First-principles data

| Crystal | Space group | System | Theory | Remark | Highest-frequency Γ mode without LO–TO splitting [cm^-1] | experiment |
|---|---|---|---|---|---|---|
| tetragonal MoGe2 | - | ε = +1.6% along [001], all other strain components zero | r2SCAN meta-GGA | without LO-TO splitting | 253 | - |
| Fr2NaBiH2F4 | I4/mmm | - | r2SCAN+D3(BJ) | without LO-TO splitting | 1215 | - |
| tetragonal PtNiAgAl3 | P4mm | - | HSE06 hybrid DFT | without LO-TO splitting | 370 | - |
| delafossite PtCoO2 | - | +1.5% isotropic strain within the (10-10) plane | PET-OMat-S (machine-learned potential) | without LO-TO splitting | 667 | unstrained PtCoO2 (delafossite, R-3m): highest zone-centre phonon = 728 cm⁻¹ (A1g, highest of Raman-active modes only, Raman scattering) |
| trigonal RbPdO6Br | P312 | using the CsPdO6Br cell parameters | DFT-LDA | without LO-TO splitting | 663 | - |
| Mg2TiSe4 | Fd-3m | at 1.5 GPa | PET-OMAD-S (machine-learned potential) | without LO-TO splitting | 334 | - |
| rhombohedral LuC3O6H3 | R3m | - | r2SCAN meta-GGA | without LO-TO splitting | 3085 | - |
| monoclinic BaSrCdTeO6 | Cm | - | r2SCAN meta-GGA | without LO-TO splitting | 720 | - |
| tetragonal AgCuAl2 | I-4m2 | - | DFT (PBEsol) | without LO-TO splitting | 318 | - |
| monoclinic AuGeAs2 | C2/m | +3% isotropic strain within the (100) plane | r2SCAN meta-GGA | without LO-TO splitting | 248 | - |
| trigonal Sn2ZrS2Se4 | P-3m1 | - | rVV10 | without LO-TO splitting | 291 | - |
| monoclinic HfTa2Nb2 | C2/m | - | HSE06 hybrid DFT | without LO-TO splitting | 168 | - |
| tetragonal Mg2CdZnSe4 | P-4m2 | -2% isotropic strain within the (110) plane | DFT (PBEsol) | without LO-TO splitting | 327 | - |
| monoclinic Y2Si2Se7 | C2/m | - | BEEF-vdW | without LO-TO splitting | 405 | - |
| cubic Sr4Zn | Pm-3m | - | r2SCAN meta-GGA | without LO-TO splitting | 147 | - |
| tetragonal Zr2TiCu | P4/mmm | - | r2SCAN meta-GGA | without LO-TO splitting | 236 | - |
| double perovskite K2LiAlH6 | - | at p = 1.5 GPa | DFT-LDA | without LO-TO splitting | 1542 | - |
| hexagonal FrCdCl3 | P63/mmc | - | r2SCAN meta-GGA | without LO-TO splitting | 248 | - |
| BeZn2STe2 | P63mc | -1.5% biaxial strain in the (11-20) plane | HSE06 hybrid DFT | without LO-TO splitting | 602 | - |
| trigonal Hg2Mg4S3Se3 | P3m1 | - | DFT (PBEsol) | without LO-TO splitting | 375 | - |
| Ga4Te3Se | P3m1 | - | rVV10 | without LO-TO splitting | 270 | - |
| cubic ScAgZn2 | Fm-3m | - | HSE03 | without LO-TO splitting | 242 | - |
| monoclinic RbAuO2 | C2/m | - | DFT (PBEsol) | without LO-TO splitting | 582 | - |
| monoclinic ZrSe3 | P21/m | -2% [010] uniaxial strain | r2SCAN+D3(BJ) | without LO-TO splitting | 305 | unstrained ZrSe3 (monoclinic quasi-1D ZrSe3, P21/m): highest zone-centre phonon = 302 cm⁻¹ (300 K, Raman scattering) |